DFT results

crystal & symmetry & system & method & remark & result & measured \\
\hline
ScMnRhPt & F-43m & - & HISS & - & density of states within about 0.2 eV of the Fermi level 0.195 states/eV per atom; spin polarisation near the Fermi level 89.47 %; shear modulus (Hill average) 57.35 GPa; Young's modulus (Hill average) 153.1 GPa; elastic constant C11 187.9 GPa; elastic constant C12 137.4 GPa & - \\
TiAuZn2 & P4/mmm & - & r²SCAN & - & density of states within about 0.2 eV of the Fermi level 0.875 states/eV per atom; mean Fermi velocity 3.847 10⁵ m/s; Drude plasma energy (mean over directions) 5.390 eV; Drude plasma energy (in the basal plane) 5.954 eV; Drude plasma energy (along c) 4.032 eV; resistivity times mean free path, ρλ (mean over directions) 8.202 10⁻¹⁶ Ω m² & - \\
Mg$_3$VO$_4$ & Cmmm & - & r²SCAN & not the ground state & volume 9.5 Å³ per atom & - \\
ScTi2Nb3Mo3Ga3 & Cmm2 & - & DFT-LDA & doubtful: it includes the strain energy of another functional's geometry & energy of formation -0.30 eV per atom & - \\
Ca$_2$BiBr & R-3m & +1% uniaxial deformation along [0001] & GGA-PBEsol & - & theoretical smallest direct gap 0.495 eV & - \\
BaPb$_3$S$_4$ & Cmmm & +1.6% uniaxial deformation along [010] & GGA-PBEsol & without LO-TO splitting & top optical phonon 246 cm⁻¹ & - \\
BaYAgTe$_3$ & Cmcm & - & r²SCAN & - & volume 32.8 Å³ per atom & volume 31.42 Å³/atom (diffraction) \\
In3AlP3As & Cm & - & r2SCAN+D3(BJ) & - & energy of formation -0.43 eV per atom & - \\
Nb$_4$Cu & Fmmm & - & HSE & - & density of states within about 0.2 eV of the Fermi level 0.722 states/eV per atom & - \\
VRuTaO$_6$ & P4$_2$nm & - & MACE-MPA-0 (machine-learned potential) & - & elastic constant C44 79.31 GPa; Poisson's ratio (Hill average) 0.331 & - \\
Zr$_2$Sn & Cmmm & - & HSE & - & lowest optical phonon at the zone centre (negative if imaginary) 96.61 cm⁻¹ & - \\
ordered In$_{0.5}$Ga$_{0.5}$S$_{0.5}$Se$_{0.5}$ & Cm & - & MACE-MPA-0+D3(BJ) (machine-learned potential) & - & energy of formation -0.53 eV per atom & - \\